Computed values

Formula; Symmetry; Method; Result; measured
C6H4N3Cl; P-1; r2SCAN+rVV10 shifted to the HSE06 gap; "n_∞ 1.93; high-frequency dielectric constant 3.72; RI at 589 nm 2.01; long-wavelength Δn 0.607; Δn at 589 nm 0.714; V_d 15"; -
lutetium ruthenium oxide Lu3RuO7; Amm2; HSE06; calculated E_g (direct) 2.44 eV; -
C5H4Cl2N2O; Pna21; r2SCAN+rVV10 shifted to the HSE06 gap; "direct absorption edge (α = 1 μm⁻¹) 5.03 eV; calculated absorption onset relative to the band gap 0.05 eV; direct absorption edge (α = 10 μm⁻¹) 5.10 eV; α at 589 nm (direct transitions only) 0.00 per μm; limiting efficiency of a 0.5-micrometre-thick solar cell based on the direct absorption spectrum 0.0 %"; -
titanium rhodium silicide Ti3Rh2Si3; Cmcm; r2SCAN; "R(450 nm) 49 %; R(550 nm) 54 %; R(633 nm) 53 %; R(650 nm) 53 %"; -
Sc2Pd4GaAl intermetallic; P-3m1; r2SCAN; "ħω_p (intraband, unscreened) 5.00 eV; lowest principal unscreened plasma frequency 3.92 eV; lowest plasmon energy 12.40 eV; quasi-static Q_LSPR (−ε_1/ε_2) at 633 nm 0.19; fraction of incident sunlight absorbed by an opaque specimen 40 %; visible light transmission (VLT) through a 10 nm film 43 %"; -
rubidium lead titanium oxide Rb2Pb2Ti2O7; P-3m1; r2SCAN shifted to the HSE06 gap + spin-orbit coupling; "refractive index perpendicular to the c axis at 589 nm 2.02; refractive index at 589 nm for light polarized along c 1.91"; -
Co3Ni5 intermetallic; P2/m; r2SCAN; elastic modulus c46 -19.5 GPa; -
AgAsF6; P-31c; r2SCAN; "main component V_zz of the EFG tensor at Ag -0.59 ×10²¹ V/m²; EFG asymmetry parameter η at the Ag site 0.00; main component V_zz of the EFG tensor at As -0.184 ×10²¹ V/m²; EFG asymmetry parameter η at the As site 0.00; absolute value of the nuclear quadrupole coupling constant of arsenic 1.39 MHz; highest zero-field quadrupole resonance frequency of the As nuclei 0.693 MHz"; -
Sn2SbAs; R3m; r2SCAN+rVV10; electronic density of states N(E_F) with SO coupling 0.40 per eV per atom; -
Sr2Au4In3 intermetallic; Cmce; r2SCAN; "⟨q_Bader⟩(Sr) 1.43 e; ⟨q_Bader⟩(Au) -1.02 e; ⟨q_Bader⟩(In) 0.41 e"; -
sodium strontium iridium oxide Na2SrIrO4; I-4m2; r2SCAN; "magnitude of the Ir spin magnetic moment with spin-orbit coupling 1.10 Bohr magnetons; magnitude of the O spin magnetic moment with spin-orbit coupling 0.26 Bohr magnetons"; -
BaSrCu2 intermetallic; P63mc; r2SCAN+rVV10; "absolute value of the nuclear quadrupole coupling constant of strontium 3.16 MHz; highest zero-field quadrupole resonance frequency of the Sr nuclei 0.527 MHz"; -
Cu2WO4; P-1; r2SCAN; "calculated E_g (direct) 1.30 eV; calculated E_g (with SOC) 1.25 eV"; Cu2WO4 (P1): band gap = 1.97 eV (powder, diffuse reflectance)
Nb3SeI3Br4; P3m1; r2SCAN+rVV10 shifted to the HSE06 gap; "refractive index perpendicular to the c axis at 589 nm 3.16; refractive index at 589 nm for light polarized along c 3.34"; -
Sc2SbSe; P-6m2; r2SCAN; electronic density of states N(E_F) with SO coupling 0.45 per eV per atom; -
SrPd4SbAs2; P4/mmm; r2SCAN; "volume-normalized absorption cross section of a small nanosphere in water (400–700 nm) 25 μm²/μm³; volume-normalized absorption cross section of a small nanosphere in water (700–1350 nm) 8.7 μm²/μm³"; -
Co(BF4)2; C2/c; r2SCAN+U+rVV10; bulk elastic modulus 14 GPa; -
LaHTe; P-6m2; r2SCAN shifted to the HSE06 gap; "refractive index perpendicular to the c axis at 589 nm 3.04; refractive index at 589 nm for light polarized along c 3.19"; -
Hf2MoAl intermetallic; P4/mmm; r2SCAN; "elastic modulus c11 225 GPa; elastic modulus c12 103 GPa; elastic modulus c13 95.9 GPa; elastic modulus c33 193 GPa; elastic modulus c44 68.7 GPa; elastic modulus c66 79.3 GPa"; -
potassium lithium neptunium iodide KLi2NpI6; R3; r2SCAN+rVV10; atomic volume 37.7 Å³/atom; -
tantalum vanadium boride TaV2B; Cmcm; r2SCAN; average interband ε₂ between 800 and 2500 nm 42; -
bismuth niobium oxide BiNbO4; Cmc21; r2SCAN; energy separation between the two highest valence bands 0.02 eV; -
zirconium fluoride ZrF; R-3m; r2SCAN+rVV10; worst-axis ρ_0λ 137 ×10⁻¹⁶ Ω m²; -
Ca5Rh3 intermetallic; P63/mcm; r2SCAN; "reflectance dip wavelength 430 nm; reflectance at the dip minimum 45 %"; -
CaLaBi intermetallic; I4/mmm; r2SCAN+rVV10; "Bi 6p PDOS per atom integrated over occupied states 4.3; occupied Bi 6p band centre relative to E_F -2.39 eV"; -
Rh5Pt6Cu; Immm; r2SCAN; "magnitude of the Pt spin magnetic moment with spin-orbit coupling 0.18 Bohr magnetons; total spin magnetic moment with spin-orbit coupling 3.15 μB per formula unit"; -
zircon ScVO4; -; r2SCAN; "Sc 3d PDOS per atom integrated over occupied states 1.1; normalized first moment of the occupied Sc 3d projected density of states about the VBM -2.73 eV; V 3d PDOS per atom integrated over occupied states 2.9; normalized first moment of the occupied V 3d projected density of states about the VBM -3.28 eV; O 2p PDOS per atom integrated over occupied states 4.8; normalized first moment of the occupied O 2p projected density of states about the VBM -2.21 eV"; -
Ba4P2S; Fd-3m; r2SCAN+rVV10; formation energy -1.48 eV per atom; -
CaRu2GeAs; I4mm; r2SCAN; "mean Bader atomic volume of calcium 13.5 Å³; mean Bader atomic volume of ruthenium 19.4 Å³; mean Bader atomic volume of germanium 17.9 Å³; mean Bader atomic volume of arsenic 19.7 Å³"; -
Ba2Ag4Ga3Al; P-4m2; r2SCAN; worst-axis ρ_0λ 43.1 ×10⁻¹⁶ Ω m²; -
C8H6BrCl3O; P-1; r2SCAN+rVV10; "elastic modulus c45 -1.0 GPa; elastic modulus c46 -1.1 GPa; elastic modulus c56 1.4 GPa"; -
Sr4AsCl5; C2/m; r2SCAN; r2SCAN band gap without spin-orbit coupling 2.44 eV; -